Computed values

We ran DFT (PBEsol) on In2Al6N4Sb3As (space group Cm) and found that its mean distance d_avg of the 2 nearest atoms from the In site is 2.598 Å. We ran vdW-DF-C09 on Ni7W (space group I4/mmm) and found that its electronic DOS in a window of about ±0.2 eV centered on the Fermi energy is 1.017 states/eV per atom. We ran v2-sregTM on ordered Nb3In0.5Ga0.5 (space group Pm-3) (+1.2% uniaxial strain along [111]) (remark: doubtful: the cells may differ in a second way, such as a distortion that only some of them made, so their differences needn't come from the stated change) and found that its electronic DOS in a window of about ±0.2 eV centered on the Fermi energy is 1.350 states/eV per atom. When MoTaTi2 (space group P4/mmm) is calculated with DFT (PBEsol), the electronic DOS in a window of about ±0.2 eV centered on the Fermi energy is 1.652 states/eV per atom and the average Fermi velocity is 3.565 10⁵ m/s. We ran vdW-DF-C09 on Mg5PdIn (space group P4/mmm) and found that its electronic DOS in a window of about ±0.2 eV centered on the Fermi energy is 0.347 states/eV per atom. When Au5Mg5SrBa (space group Pmmm) is calculated with AM05, the electronic DOS in a window of about ±0.4 eV centered on the Fermi energy is 0.447 states/eV per atom. We ran HSE06 hybrid DFT on MnPb4Se4Te (space group I-4) and found that its atomic volume is 30 Å³/atom. We ran WC on ZrCu2Cs2Te4 (space group C222) (-2.25% biaxial strain in the (001) plane) and found that its elastic strain energy is 6.132 meV/atom and its average in-plane normal stress (+ tensile, − compressive) is -1.470 GPa. We ran r2SCAN meta-GGA on CrSe (space group Cmcm) and found that its atomic volume is 19 Å³/atom. Measurements on CrSe (P63/mmc) find a volume of 17.97 Å³/atom (diffraction). We ran DFT (PBEsol) on CuCo2Mg2O5 (space group Amm2) (remark: doubtful: it relaxed to a cell whose proportions differ from the given one's by over 8%) and found that its atomic volume is 10 Å³/atom. We ran DFT (PBEsol) on Rh12V3Ti (space group Im-3m) and found that its ΔHf is -0.5 eV/atom. When CdCu2SiSe2Te2 (space group Fmm2) (-2.25% biaxial strain in the (100) plane, other dimensions held) is calculated with DFT (PBEsol), the theoretical band gap is 0.2 eV. When BaPbCl4 (space group P4/mmm) is calculated with GAM, the me* is 0.48 mₑ. We ran r2SCAN meta-GGA on SeO3 (space group Cmcm) (at 2 GPa) (remark: doubtful) and found that its hole eff. mass (directional harmonic avg.) is 2.790 mₑ. We ran r2SCAN meta-GGA on MoCr4Ti2Ta (space group Pmmm) and found that its atomic volume is 14 Å³/atom. When ScHf2Mg2 (space group I4/mmm) is calculated with r2SCAN meta-GGA, the ΔHf is 0.1 eV/atom.